Calculated properties

β-Ge3N4, (0001) surface, 6.2 Å thick | HSE06@PBE | calculated energy gap: 2.4 eV
HfZrTiMoSi8 (#3) | DFT-PBE | calculated energy gap: 0.0 eV
orthorhombic PtGe, (010) surface, 3.7 Å thick | DFT (LDA) | calculated energy gap: 0.0 eV; vs experiment: bulk PtGe (Pnma): band gap = 0 eV (a metal, no gap)
sphalerite-type CdSe | DFT-PBEsol | calculated energy gap: 0.5 eV; vs experiment: band gap = 1.7 eV (zincblende, 300 K)
MoP (#194) | DFT-r2SCAN | calculated energy gap: 0.0 eV; vs experiment: MoP (P-6m2): band gap = 0 eV (a metal, no gap)
BaHfN2 (#160), (11-20) surface, 5.5 Å thick | optB88-vdW (remark: doubtful: the gap is so narrow that the bands may be crossed or inverted) | calculated energy gap: 0.1 eV; vs experiment: bulk BaHfN2 (P4/nmm): band gap = 2.17 eV (polycrystal, optical absorption edge)
CSi7 (Pm) | DFT-PBE | calculated energy gap: 0.0 eV
B2NP (#160) | HSE06@PBE | calculated energy gap: 1.0 eV